DFT (r2SCAN) predicts that a Fe-on-Mo substitution in molybdenite (molybdenum(IV) sulfide) (space group P63/mmc, hexagonal) (site fraction 1/8) (remark: doubtful: it includes the strain energy of another functional's geometry) has a ΔE_sub of 3.26 eV. vdW-DF-C09 gives O substituting for N in TiMoN2 (space group P-3m1) (1 in 18) (remark: doubtful: it includes the strain energy of another functional's geometry) a ΔE_sub of -1.53 eV. PBE0@PBE gives In2AlGaP4 (space group Cm) a computed smallest direct gap of 2.651 eV. hybrid DFT (HSE06) predicts that a (0 0 1) slab of SrSi2 (strontium disilicide) (space group P4132, cubic) (thickness t = 8.1 Å) has a computed E_gap of 0.00 eV. Experimentally, bulk SrSi2 (SrSi2 type, P4332) has a band gap of 0.04 eV (thermal gap from carrier density at 180-300 K, Hall carrier density). DFT (LDA) predicts that a 2D slab of Br3Cl3Cr2 (space group R3, rhombohedral) (2-layer) has a computed E_gap of 1.01 eV. hybrid DFT (HSE06) predicts that a neutral vacant Lu site (site 2 of 2) in Lu2O3 (lutetium(III) oxide) (space group Ia-3, cubic) (40-atom supercell) has a computed maximum gap around the Fermi energy of 4.823 eV, a computed highest occupied to lowest unoccupied eigenvalue gap of 0.118 eV, a net spin magnetization integrated over the cell of 3 Bohr magnetons and a max. atomic spin moment m_s of 0.358 Bohr magnetons. Experimentally, undoped Lu2O3 (Ia-3) has a band gap of 5.5 eV (optical edge). DFT (PBE) predicts that As2Mg4P2Pb (space group P4/mmm, tetragonal) (remark: doubtful) has a density of states within about 0.4 eV of the Fermi energy of 0.479 states/eV per atom. DFT (PBEsol) gives MgYAg (space group P-62m) a mean atomic volume of 22.7 Å^3/atom. As measured, it has a volume of 23.37 Å³/atom (diffraction). DFT (PBEsol) gives a (0 1 0) slab of FeNiSi2 (space group Pmn21, orthorhombic) (thickness t = 15.9 Å) (remark: doubtful) a work function Φ of 4.98 eV. WC predicts that a (1 1 0) slab of AlCuMn2 (space group Pmmm, orthorhombic) (thickness t = 8.6 Å) has a net spin moment of 1.45 μB/atom. DFT (r2SCAN) gives a (1 0 0) slab of Mg5O7Zn2 (space group C2/m, monoclinic) (thickness t = 9.4 Å) an electron affinity of 2.17 eV. HSE06@PBE gives a (11-20) slab of Cl2KNa (space group R-3m, rhombohedral) (thickness t = 10.6 Å) a computed smallest direct gap of 5.565 eV. DFT (LDA) predicts that a sheet of WS2 (space group P63/mmc) (2 layers) has a VBM depth below vacuum of 5.50 eV. In the lab, WS2 (R3m) shows an ionisation energy of 5.74 eV (film, 1 layer). DFT (LDA) gives the (11-20) surface of Zn4S3Se (space group P3m1) (3.8 Å film) an electron affinity of 3.37 eV. optB88-vdW gives Zr3Cu2Au2Pb2 (space group Amm2) a density of states within about 0.4 eV of the Fermi energy of 0.555 states/eV per atom. AM05 gives Mg5Cd2O7 (space group C2/m) a computed maximum gap around the Fermi energy of 1.615 eV and a computed highest occupied to lowest unoccupied eigenvalue gap of 1.615 eV.